crystal	space group	system	theory	calculated direct gap Eg,dir [eV]	experiment
cadmium monosulfide	P3m1	at the lattice parameters of HgS	r2SCAN	1.518	unstrained CdS (P63mc): band gap 2.4 eV (bulk)
Ag2HgGeSOTe2	P1	-	HSE06	0.309	-
BaBe2ZnB2O6F2	P-3	at 8 GPa	GLLB-SC	9.129	-
In2Ga4SeS5	Cm	-	CAM-B3LYP	4.641	-
C4H9N5	C2/c	-	rVV10	5.029	-
C2H6N10S2	P-1	+1% biaxial strain in the (001) plane	rVV10	2.187	-
Ga3AlN4	P3m1	[0001] axis strained uniaxially by +1.6%	HSE06@PBE	3.420	Ga3AlN4 (alloy, P63mc): band gap 3.95 eV (film, 106 nm, 300 K, spectroscopic ellipsometry)
GeC	P3m1	at 2 GPa	GW (G₀W₀@r2SCAN)	4.212	-